[HSE06] IrAs3 (iridium triarsenide) (Im-3, No. 204): calculated minimum vertical gap between the valence and conduction bands = 0.80 eV
[HSE06] Bi2Se3 (bismuth selenide) (C2/c, No. 15): calculated minimum vertical gap between the valence and conduction bands = 0.79 eV; vs lab value: Bi2Se3 (tetradymite, R-3m): band gap = 0.27 eV (298 K)
[HSE06] ZnNi(CN)4 (Cccm): calculated minimum vertical gap between the valence and conduction bands = 4.31 eV
[HSE06] Rb2SnAs2 (Ibam, No. 72): calculated minimum vertical gap between the valence and conduction bands = 1.87 eV
[HSE06] HgSbF3 (R3m, No. 160): calculated minimum vertical gap between the valence and conduction bands = 3.40 eV
[BEEF-vdW] AlPS (Pnma): calculated minimum vertical gap between the valence and conduction bands = 1.52 eV
[HSE06] Sr4Zr3(CN2)10 (P2221, No. 17): calculated minimum vertical gap between the valence and conduction bands = 3.85 eV
[r²SCAN] RbCu3Br2Cl2 (C2): calculated minimum vertical gap between the valence and conduction bands = 2.36 eV
[HSE06] perovskite samarium scandate (remark: 4f levels left out): calculated minimum vertical gap between the valence and conduction bands = 6.23 eV; vs lab value: SmScO3 (Pnma): band gap = 5.55 eV (film, ellipsometry)
[HSE06] Cu4Cd3WS8 (I-4m2, No. 119): calculated minimum vertical gap between the valence and conduction bands = 1.50 eV
[HSE06] LiReO4·H2O (P-1, No. 2): calculated minimum vertical gap between the valence and conduction bands = 5.80 eV
[HSE06] CsNaPdSb2 (Cmcm, No. 63): calculated minimum vertical gap between the valence and conduction bands = 1.08 eV
[HSE06] OsSbTe (P21/c, No. 14): calculated minimum vertical gap between the valence and conduction bands = 1.77 eV
[HSE06] TlHgI (P4/nmm): calculated minimum vertical gap between the valence and conduction bands = 2.54 eV, density = 6.33 g/cm^3
[HSE06] ordered Mg0.25Cd0.75O (Pmn21, No. 31): calculated minimum vertical gap between the valence and conduction bands = 1.94 eV, density = 5.87 g/cm^3, energy above the lowest-energy combination of other phases = 37 meV atom⁻¹
[HSE06] K2Ge2O3 (R-3m, No. 166): calculated minimum vertical gap between the valence and conduction bands = 2.03 eV